{"compound": "Sc2Ge2O7", "space_group": "P21/c", "method": "r2SCAN+rVV10", "elongation of the Wulff shape": 1.01, "equilibrium crystal shape (ECS) flatness": 1.19, "percentage area of the main crystallographic form in the equilibrium habit [%]": 29, "mean specific surface energy of the Wulff polyhedron [J/m2]": 1.145, "formation energy of a 5 nm nanoparticle [eV per atom]": -2.630, "sphericity of the Wulff shape": 0.92}
{"compound": "La2Al3Si(010) surface", "space_group": "Pmm2", "system": "slab: large", "method": "BEEF-vdW, on RPBE's structures", "BEEF-vdW sulfur adsorption energy E_ads [eV]": -3.80}
{"compound": "monoclinic Ba2BiTaO6", "method": "r2SCAN+rVV10", "theoretical density [g/cc]": 8.09, "energy above the convex hull of competing phases [meV per atom]": 6, "cohesive energy per atom [eV per atom]": 6.08}
{"compound": "Ba3In2O5Cl2", "space_group": "I4/mmm", "experiment": "volume = 18.64 Å³/atom (diffraction)", "method": "r2SCAN meta-GGA", "volume per atom [Å³ per atom]": 19}
{"compound": "TaNb8", "space_group": "I4/mmm", "system": "dilute Ca solute", "method": "r2SCAN meta-GGA", "dilute heat of solution of Ca [eV]": 2.80, "solution energy of Ca at the solubility limit [eV]": 2.80, "Ca impurity relaxation volume Ω_rel [Å3]": 9.0}
{"compound": "ZrSnO4", "space_group": "Cmmm", "method": "r2SCAN meta-GGA", "remark": "no self-trapped carrier was found", "self-trapping energy EST for electrons [eV]": 0.00, "self-trapping energy EST of an electron polaron on a metal or metalloid atom [eV]": 0.00}
{"compound": "TbFeO3", "space_group": "Pnma", "system": "(100) surface", "method": "HSE06, as a correction to r2SCAN+U+rVV10", "remark": "about 0.7 eV less on a face of like energy; 4f levels left out", "ionisation energy calculated with HSE06 [eV]": 6.87, "HSE06 electron affinity of the most stable surface [eV]": 3.23}
{"compound": "Sr24FeIr7O48", "space_group": "P-1", "method": "r2SCAN meta-GGA", "theoretical density [g/cc]": 6.33, "energy above the convex hull of competing phases [meV per atom]": 5, "cohesive energy per atom [eV per atom]": 5.24}
{"compound": "Ca3Ga11(123) surface", "space_group": "Immm", "method": "r2SCAN meta-GGA", "surface energy per unit area [J/m2]": 0.5}
{"compound": "xenotime-type LuPO4", "method": "an estimate of Ce³⁺'s light (PBEsol ΔSCF and a learned potential's force constants, scaled to measurement)", "estimated Ce³⁺ 5d→4f emission energy [eV]": 3.76}
{"compound": "Zr6Ti4Al3Sb3(0001) surface", "space_group": "P-62m", "method": "r2SCAN meta-GGA", "surface energy per unit area [J/m2]": 1.5}
{"compound": "Ag16Cu8TcP7Se32", "space_group": "P1", "method": "HSE06 hybrid DFT", "theoretical bandgap energy [eV]": 1.3}